{"formula": "Sr2BiTaO6", "sg": "No. 25", "xc": "DFT-PBEsol", "volume [Å³/atom]": 16.7}
{"formula": "HgZnS2", "sg": "P3m1", "xc": "SevenNet-l3i5 (machine-learned potential)", "volume [Å³/atom]": 23.5}
{"formula": "Ta2Nb2WC5", "sg": "No. 44", "xc": "DFT-PBE", "volume [Å³/atom]": 11.1}
{"formula": "ordered Mg0.25Zn0.75O", "sg": "No. 156", "case": "(10-10) plane strained biaxially by -0.5%", "xc": "SevenNet-0+D3(BJ) (machine-learned potential)", "volume [Å³/atom]": 12.0}
{"formula": "SnCd2SeTe2", "sg": "No. 44", "xc": "SevenNet-0 (machine-learned potential)", "volume [Å³/atom]": 28.3}
{"formula": "Sc2H3P3O9", "sg": "P63/m", "case": "+3.6% biaxial strain in the (0001) plane", "xc": "r²SCAN+D3(BJ)-ATM", "volume [Å³/atom]": 14.2, "experiment": "unstrained Sc2H3P3O9 (P63/m): volume 13.52 Å³/atom (293 K, diffraction)"}
{"formula": "AlInN2", "sg": "P3m1", "xc": "DFT-PBE", "volume [Å³/atom]": 13.2}
{"formula": "Pd5CoSi2Ge", "sg": "No. 6", "xc": "MACE-MPA-0 (machine-learned potential)", "volume [Å³/atom]": 14.2}
{"formula": "ScIn3Al2N6", "sg": "No. 156", "case": "under uniaxial strain of +3% in the [0001] direction", "xc": "PET-OMAD-S (machine-learned potential)", "volume [Å³/atom]": 13.8}
{"formula": "CoPdNi2Si8", "sg": "No. 8", "case": "under 3 GPa", "xc": "PET-OMat-S (machine-learned potential)", "volume [Å³/atom]": 13.5}
{"formula": "zinc-blende cadmium telluride", "sg": "No. 216", "case": "(110) plane strained biaxially by +1%", "xc": "TPSS", "volume [Å³/atom]": 36.5, "experiment": "unstrained CdTe (F-43m): volume 34.01 Å³/atom (diffraction)"}
{"formula": "half-Heusler titanium nickel tin", "sg": "No. 216", "case": "(001) plane strained biaxially by +2.25%", "xc": "DFT (LDA)", "volume [Å³/atom]": 16.8, "experiment": "unstrained TiNiSn (F-43m): volume 17.47 Å³/atom (diffraction)"}
{"formula": "K3CrF7", "sg": "P4/mbm", "xc": "DFT-PBE", "volume [Å³/atom]": 16.5}
{"formula": "MnP-type FeAs", "sg": "Pnma", "case": "at 20 GPa", "xc": "DFT-PBE", "volume [Å³/atom]": 12.2, "experiment": "FeAs (Pnma) at ambient pressure: volume 13.81 Å³/atom (diffraction)"}
{"formula": "Ga3Al2P5", "sg": "Imm2", "xc": "DFT-PBEsol", "volume [Å³/atom]": 20.3}
{"formula": "rhodium", "sg": "No. 225", "case": "under 15 GPa", "xc": "WC", "volume [Å³/atom]": 13.0, "experiment": "Rh (Fm-3m) at ambient pressure: volume 13.75 Å³/atom (diffraction)"}
{"formula": "PbSrTi2O6", "sg": "Fm-3m", "xc": "DFT-PBEsol", "volume [Å³/atom]": 12.1}
{"formula": "beta-gallium nitride", "xc": "r²SCAN+D4", "volume [Å³/atom]": 11.3, "experiment": "GaN (P63mc): volume 11.52 Å³/atom (diffraction)"}
{"formula": "CaCu2O2", "sg": "No. 141", "case": "under uniaxial strain of -0.8% in the [110] direction", "xc": "DFT-r2SCAN", "volume [Å³/atom]": 13.1}
{"formula": "TiCoSi", "sg": "No. 62", "xc": "DFT (LDA)", "volume [Å³/atom]": 12.4}
{"formula": "In2GaAsSb2", "sg": "No. 44", "xc": "DFT-PBEsol", "volume [Å³/atom]": 30.3}
{"formula": "silicon diselenide", "sg": "No. 194", "xc": "r²SCAN+D3(BJ)", "remark": "doubtful: it relaxed to a cell whose proportions differ from the given one's by over 8%", "volume [Å³/atom]": 21.1, "experiment": "SiSe2 (Ibam): volume 28.25 Å³/atom (diffraction)"}
{"formula": "ruthenium tetroxide", "sg": "No. 15", "xc": "rev-vdW-DF2", "volume [Å³/atom]": 15.3}
{"formula": "Mo2WO9", "sg": "No. 164", "xc": "PBE+U", "volume [Å³/atom]": 13.9}
{"formula": "ThCr2Si2-type BaRu2As2", "sg": "I4/mmm", "xc": "PET-MAD-S 1.6 (machine-learned potential)", "volume [Å³/atom]": 21.5}
{"formula": "theta-tantalum nitride", "case": "(0001) plane strained biaxially by +1%", "xc": "DFT-PBEsol", "volume [Å³/atom]": 10.8, "experiment": "unstrained TaN (P-6m2): volume 10.78 Å³/atom (diffraction)"}
{"formula": "δ-HAlO2", "sg": "No. 31", "case": "under 10 GPa", "xc": "DFT-PBE", "volume [Å³/atom]": 6.9, "experiment": "HAlO2 (Pmn21) at ambient pressure: volume 7.05 Å³/atom (diffraction)"}
{"formula": "InGaAlN3", "sg": "No. 186", "xc": "DFT-PBEsol", "volume [Å³/atom]": 12.4}
{"formula": "PdAuSn8", "sg": "No. 21", "case": "under uniaxial strain of +1.6% in the [010] direction", "xc": "DFT-PBEsol", "volume [Å³/atom]": 24.3}
{"formula": "TaNbN2", "sg": "Imm2", "xc": "MACE-MPA-0+D3(BJ) (machine-learned potential)", "volume [Å³/atom]": 10.7}
{"formula": "Hf3Zr2S3Se7", "sg": "No. 156", "case": "(0001) plane strained biaxially by +0.75%", "xc": "rVV10", "volume [Å³/atom]": 25.2}
{"formula": "Ta", "sg": "Im-3m", "xc": "LAK", "volume [Å³/atom]": 19.0, "experiment": "volume 18.06 Å³/atom (diffraction)"}